Computed values

r²SCAN predicts that YCrO4 (I41/amd) has a heat of formation of -2.83 eV per atom.
r²SCAN predicts that Be2SbF7 (C2/m) has a heat of formation of -3.03 eV per atom.
r²SCAN predicts that Ba2ErNbO6 (Fm-3m) has a heat of formation of -3.43 eV per atom.
r2SCAN+rVV10 predicts that LiMnVF6 (P42nm) has a heat of formation of -3.16 eV per atom.
r2SCAN+rVV10 gives Rb3As (Fm-3m) a heat of formation of -0.40 eV per atom.
r²SCAN predicts that orthorhombic YVO3 has a heat of formation of -3.31 eV per atom.
r²SCAN gives BaPa2O6 (P-3m1) a heat of formation of -3.80 eV per atom.
HSEsol gives AgCuB2S4 (I-4) a heat of formation of -0.41 eV per atom.
GGA-PBE gives Y2Mo3Si4 (P21/c) a heat of formation of -0.67 eV per atom.
r²SCAN predicts that Sr2AuP (P21/m) has a heat of formation of -1.03 eV per atom.
r²SCAN predicts that Ca2Ir2PtSi5 (Ibam) (no spin) has a heat of formation of -0.83 eV per atom.
r2SCAN+rVV10 predicts that TaSCl3 (P-1) has a heat of formation of -1.48 eV per atom.
r²SCAN gives LiF (Fm-3m) a heat of formation of -3.17 eV per atom. As measured, it has a formation enthalpy of -144.7 kcal/mol (298 K).
r²SCAN predicts that Na2Au3Sn (P63/mmc) (without spin polarization) has a heat of formation of -0.34 eV per atom.
r²SCAN gives Na2CoGeO4 (Pc) a heat of formation of -1.74 eV per atom.
r²SCAN predicts that RbNiAlF7 (P4mm) has a heat of formation of -2.94 eV per atom.
r2SCAN+rVV10 predicts that CsNaLa2O4 (Pmc21) has a heat of formation of -2.81 eV per atom.
r2SCAN+U predicts that Co5O8 (R-3m) has a heat of formation of -1.02 eV per atom.
r²SCAN gives Tl2ThCl6 (Fm-3m) a heat of formation of -1.91 eV per atom.
r²SCAN predicts that ScMnNi2 (Fm-3m) has a heat of formation of -0.36 eV per atom.
r2SCAN+U gives MnCrO3(OH) (Pc) a heat of formation of -1.88 eV per atom.
r²SCAN predicts that UPdSb (P63/mmc) has a heat of formation of -0.73 eV per atom.
r²SCAN gives Li3YSb2 (P-3m1) (without spin polarization) a heat of formation of -0.98 eV per atom.
r²SCAN predicts that CsMgF3 (R-3m) has a heat of formation of -3.50 eV per atom.
r²SCAN predicts that NaCaCd3Tl (P63mc) has a heat of formation of -0.24 eV per atom.
rev-vdW-DF2 predicts that Tl2O (P-4m2) has a heat of formation of -0.56 eV per atom. In the lab, Tl2O (R-3m) shows a formation enthalpy of -42.8 kcal/mol.
r2SCAN+U predicts that KScV3O5 (R3m) has a heat of formation of -2.42 eV per atom.
HSEsol gives NaY2InTe4 (C2/m) a heat of formation of -1.34 eV per atom.
r2SCAN+rVV10 gives CaRu2P2 (I4/mmm) a heat of formation of -1.03 eV per atom.
r2SCAN+rVV10 predicts that rock-salt NpTe has a heat of formation of -1.25 eV per atom.
GGA-PBEsol predicts that ThRu2 (P63/mmc) has a heat of formation of -0.27 eV per atom. When ThRu2 (Fd-3m) is measured, the formation enthalpy is -86.5 kJ/mol, or -0.299 eV per atom (give or take 0.017, by direct synthesis calorimetry).
r²SCAN gives CsCuThSe3 (Cmcm) a heat of formation of -1.57 eV per atom.